DFT results

wurtz-stannite AgCd2GaS4 / BEEF-vdW / volume 24.7 Å³/atom [observed: volume = 23.30 Å³/atom (293 K, diffraction)]
strontium metatantalate [Pnma] / HSE06+D3 / volume 12.8 Å³/atom [observed: volume = 13.12 Å³/atom (diffraction)]
sodium manganese trifluoride [Pnma] / r²SCANh / volume 12.4 Å³/atom [observed: volume = 12.76 Å³/atom (diffraction)]
Ti3GeC2 [P63/mmc] / optB88-vdW / volume 12.3 Å³/atom
KLuW2O8 [C2/c] / B3LYP / volume 13.4 Å³/atom [observed: volume = 12.85 Å³/atom (293 K, diffraction)]
rhombohedral TiF3 [R-3c] / r²SCAN+D3 / volume 13.2 Å³/atom [observed: volume = 14.53 Å³/atom (diffraction)]
cubic Laves phase HfCo2 / r²SCAN+D4 / volume 13.6 Å³/atom [observed: volume = 13.68 Å³/atom (diffraction)]
ErBiW2O9 [Pnma] / rVV10 / volume 14.0 Å³/atom [observed: volume = 13.79 Å³/atom (293 K, diffraction)]